With PBEsol, we obtain for BaYBS4 [C2/m, monoclinic] an average volume per atom of 22.2 A^3/atom.
With LDA, we obtain for Ga2Al3P4As [Imm2, orthorhombic] (at p = 8 GPa) an average volume per atom of 18.8 A^3/atom.
Calculations on Ti6PtSn2 [P-62m, hexagonal] with optB86b-vdW yield an average volume per atom of 17.9 A^3/atom.
Calculations on Ba2SrCu3O6 [C2/m] with r²SCAN+D3(BJ)-ATM yield an average volume per atom of 14.3 A^3/atom.
Measurements on unstrained KNbO3 (P4mm) find a volume of 12.98 Å³/atom (diffraction). Calculations on rhombohedral KNbO3 [R3m, rhombohedral] ((0001) plane strained biaxially by +2%) with LAK yield an average volume per atom of 14.0 A^3/atom.
Calculations on La4PSbBi2 [P2/m, monoclinic] with PBEsol yield an average volume per atom of 32.5 A^3/atom.
With PBEsol, we obtain for B3As2Sb [I-4m2, tetragonal] an average volume per atom of 15.0 A^3/atom.
With PBEsol, we obtain for NiCuIn4 [I422, tetragonal] an average volume per atom of 18.5 A^3/atom.
With PBEsol, we obtain for Cd2Zn3S2Se3 [Imm2] (-2.25% uniaxial strain along [010]) an average volume per atom of 23.0 A^3/atom.
With r²SCAN+D3(BJ), we obtain for HfZr4S3Se7 [P3m1] an average volume per atom of 24.6 A^3/atom.
Calculations on LaYMo2N6 [Pm] (+2.4% uniaxial strain along [001]) with PBEsol yield an average volume per atom of 16.0 A^3/atom.
Calculations on BaSrLuBiO6 [F-43m, cubic] with PBEsol yield an average volume per atom of 15.1 A^3/atom.